Calculated properties

Compound & Symmetry & Case & Functional & Remark & Result & experiment \\
\hline
ordered Hf0.75Zr0.25S2 & No. 166 & atomically thin sheet, 2 layers thick & HSE06+D3 & - & calculated min. direct gap 1.938 eV & - \\
ordered Ga0.8Al0.2Sb & No. 82 & (100) facet, film thickness 14.5 Å & DFT-PBEsol & - & surface formation energy 0.69 J/m^2 & - \\
Ge6Si5C & Pm & neutral Si vacancy (site 1 of 5), 72-atom cell, from the pure elements & DFT-r2SCAN & doubtful: a label or description may not fit the structure that was computed & ΔEf 2.26 eV & - \\
Cs3KAu2P2 & Pm & neutral Au vacancy, 32-atom cell & DSH & - & total magnetic moment per cell 1 μ_B; highest spin magnetic moment among all atomic sites 0.209 μ_B & - \\
Zr3Pt2AuAl3 & P31m & neutral Au vacancy, 54-atom cell & MGGAC & - & DOS near EF (about ±0.4 eV) 0.521 states/eV per atom & - \\
CaY2Se4 & No. 74 & (110) facet, film thickness 14.5 Å & DFT (LDA) & - & E_vac − E_VBM 5.44 eV & - \\
ZrSnTe4 & No. 36 & atomically thin sheet, 1 ML & MS-B86bl & - & calculated min. direct gap 0.886 eV & - \\
MgLa12Al3 & No. 123 & neutral Al-site vacancy (site 1 of 2), supercell of 32 atoms & r2SCAN+SOC & - & DOS near EF (about ±0.4 eV) 1.295 states/eV per atom & - \\
BaSr3Ir2O8 & Amm2 & - & DFT-r2SCAN & - & calculated density 7.548 g/cm^3; mean NN distance 2.149 Å; cell parameter a 5.592 Å; b lattice parameter 5.593 Å; lattice parameter c 12.84 Å; average bond length from Ba to its 9 closest atoms 2.779 Å & - \\
SrH4N2 & No. 141 & (110) facet, film thickness 9.6 Å & DFT-HSE06 & - & calculated energy gap 3.63 eV & - \\
Sn2HfSiO6 & No. 146 & atomically thin sheet, 2 layers thick & r2SCAN+rVV10 & - & cleavage energy Ecl 0.27 J/m^2 & - \\
YFeF6 & C2/m & - & HISS & - & calculated energy gap 6.26 eV & - \\
CsBiN & No. 12 & (110) facet, film thickness 9.2 Å & DFT (LDA) & doubtful & DOS near EF (about ±0.2 eV) 0.392 states/eV per atom & - \\
InGa4As2Sb3 & No. 160 & (11-20) facet, film thickness 8.5 Å & rMS-RPBEl & - & E_vac − E_CBM 3.75 eV & - \\
Mg3SnSe4 & I-42m & (100) surface, 12.3 Å film & DFT-HSE06 & - & calculated min. direct gap 0.915 eV & - \\
Rh3Sn & No. 221 & (111) facet, film thickness 11.3 Å & DFT-HSE06 & - & calculated energy gap 0.00 eV & - \\
CaMg8Al4 & C2/m & - & AM05 & - & DOS near EF (about ±0.4 eV) 0.404 states/eV per atom & - \\
Hf2TaSe3Te3 & P3m1 & neutral Hf vacancy (next to 6 Te), 36-atom cell & HSEsol & - & DOS near EF (about ±0.4 eV) 0.370 states/eV per atom & - \\
GaSe & P-6m2 & - & LC-ωPBE & - & calculated widest DOS gap near the Fermi level EF 6.367 eV; calculated electronic gap between occupied and empty levels 6.367 eV & band gap 2.0 eV (300 K) \\
Ti6TaIn5 & No. 65 & (010) facet, film thickness 19.7 Å & DFT-r2SCAN & - & surface formation energy 1.33 J/m^2 & - \\
La2Ir4CuGa3 & No. 115 & neutral Ir-site vacancy (site 2 of 3), supercell of 30 atoms & vdW-DF & - & DOS near EF (about ±0.4 eV) 0.489 states/eV per atom & - \\
MnSn & P6/mmm & (10-11) surface, 4.2 Å film & PBEsol+DMFT & - & largest local d moment surviving at long times in the paramagnet 3.706 μ_B; maximum instantaneous local moment of a d shell 3.808 μ_B & - \\
ordered HfSe0.5Te1.5 & No. 6 & atomically thin sheet, 3 layers thick & vdW-DF3-opt2 & - & E_vac − EF 5.01 eV & - \\
Pb2As3O6Br & No. 11 & substitutional Si on the As site (site 1 of 3), substitution level 1/12 & r2SCAN+rVV10 & doubtful: differences from other cells or methods may come from unequal k-meshes, smearings or other settings & highest spin magnetic moment among all atomic sites 0.144 μ_B & - \\